monoclinic Ga2S3: calculated and measured properties

### Highest zone-center phonon (calculated without LO-TO splitting)
| source | value | notes |
|---|---|---|
| PBEsol | 393 cm⁻¹ | calculated |
| PBE0 | 411 cm⁻¹ | calculated |
| LDA | 398 cm⁻¹ | calculated |
| BEEF-vdW | 379 cm⁻¹ | calculated |
| r²SCAN0 | 421 cm⁻¹ | calculated |
| AM05 | 395 cm⁻¹ | calculated |
| PBE | 383 cm⁻¹ | calculated |
| revTPSS | 392 cm⁻¹ | calculated |
| HSEsol | 415 cm⁻¹ | calculated |
| BLYP | 364 cm⁻¹ | calculated |
| r²SCAN-L | 395 cm⁻¹ | calculated |
| r2SCAN | 405 cm⁻¹ | calculated |
| r²SCAN+rVV10 | 406 cm⁻¹ | calculated |
| r²SCAN+D3 | 408 cm⁻¹ | calculated |
| measured | 407 cm⁻¹ | powder, Raman scattering |
| measured | 411 cm⁻¹ | powder, infrared spectroscopy |

### Bulk modulus
| source | value | notes |
|---|---|---|
| PBE+D3(BJ) | 40.87 GPa | calculated |
| r²SCAN+rVV10 | 42 GPa | calculated |
| PET-OMAD-S (machine-learned potential) | 32.48 GPa | calculated |
| PBE | 30.37 GPa | calculated |
| PBEsol | 35.8 GPa | calculated |
| HSE06 | 34 GPa | calculated |
| r2SCAN | 38 GPa | calculated |
| measured | 49 GPa | powder, high-pressure X-ray diffraction data of Lai et al. |
| measured | 47 GPa | powder, high-pressure X-ray diffraction |

### Density
| source | value | notes |
|---|---|---|
| r²SCANh | 3.57 g/cm³ | calculated |
| r²SCAN+D4 | 3.65 g/cm³ | calculated |
| r²SCAN+rVV10 | 3.65 g/cm³ | calculated |
| r2SCAN | 3.56 g/cm³ | calculated |
| PBE | 3.422 g/cm³ | calculated |
| HSEsol | 3.67 g/cm³ | calculated |
| LDA | 3.793 g/cm³ | calculated |
| HSE06 | 3.51 g/cm³ | calculated |
| PBEsol | 3.686 g/cm³ | calculated |
| measured | 3.65 g/cm³ | 298 K |
| measured | 3.7 g/cm³ | monoclinic, 298 K |
| measured | 3.77 g/cm³ | monoclinic, wurtzite superstructure |
| measured | 3.74 g/cm³ | α, monoclinic |